How well do first-principles methods describe fcc ErH2?

### Volume
| source | value | notes |
|---|---|---|
| lab | 11.20 Å³/atom | diffraction |
| LDA+U | 11.18 Å³/atom | calculated |
| PBE | 11.21 Å³/atom | calculated |
| SevenNet-0 (machine-learned potential) | 11.25 Å³/atom | calculated |
| PBEsol | 11.36 Å³/atom | calculated |
| r2SCAN | 11.06 Å³/atom | calculated |
| SevenNet-l3i5 (machine-learned potential) | 11.25 Å³/atom | calculated |

### Lattice constant a
| source | value | notes |
|---|---|---|
| lab | 5.123 Å | - |
| lab | 5.129 Å | β (fluorite), 300 K |
| lab | 5.126 Å | β |
| PBEsol | 5.146 Å | calculated |

### Formation energy
| source | value | notes |
|---|---|---|
| lab | -49 kcal/mol, or -0.708 eV/atom | formation enthalpy, 298 K |
| lab | -220.1 kJ/mol, or -0.7603 eV/atom | formation enthalpy |
| lab | -53.5 kcal/mol, or -0.773 eV/atom | formation enthalpy, from dissociation pressures |
| PBE | -0.691 eV/atom | calculated |
| r2SCAN | -0.807 eV/atom | calculated |

### Debye temperature
| source | value | notes |
|---|---|---|
| lab | 381 K | - |
| r2SCAN | 403 K | calculated |

### Density
| source | value | notes |
|---|---|---|
| lab | 8.36 g/cm³ | fluorite |
| r2SCAN | 8.47 g/cm³ | calculated |
| PBEsol | 8.245 g/cm³ | calculated |
| PBE | 8.36 g/cm³ | calculated |